rhombohedral Zr2NbMo3 in #166 by DFT-r2SCAN => atomic volume 18.7 Å³ per atom
monoclinic TeAsBr in #12 by rev-vdW-DF2 => atomic volume 28.6 Å³ per atom
Cs4RbCuO2Se in P4/mmm by DFT-PBEsol => atomic volume 33.7 Å³ per atom
monoclinic Pb2ZnSnTe4 in #10 by SevenNet-l3i5 (machine-learned potential) => atomic volume 31.8 Å³ per atom
Pd2Si in P-62m, -2% biaxial strain in the (11-20) plane by DFT-r2SCAN => atomic volume 14.0 Å³ per atom [experiment: unstrained Pd2Si (P-62m): volume = 13.94 Å³/atom (diffraction)]
Zr8Co2N in C2/m, -1.2% uniaxial strain along [010] by DFT-r2SCAN => atomic volume 18.8 Å³ per atom
tetragonal K2Na2PoTe in #129 by DFT (LDA) => atomic volume 33.2 Å³ per atom
orthorhombic GaTaO4 in #18 by DFT-HSE06 => atomic volume 10.8 Å³ per atom
CaMgZn2Se4 in Pm by DFT-HSE06 => atomic volume 26.5 Å³ per atom
triclinic HfNb3In2 in #1, -1% biaxial strain in the (001) plane by SevenNet-l3i5 (machine-learned potential) => atomic volume 19.9 Å³ per atom
hexagonal RbCdCO3F in #187 by r²SCAN+D4 => atomic volume 14.5 Å³ per atom [experiment: RbCdCO3F (P-6c2): volume = 15.23 Å³/atom (293 K, diffraction)]
tetragonal ScCu2GeP in #107 by DFT-r2SCAN => atomic volume 14.9 Å³ per atom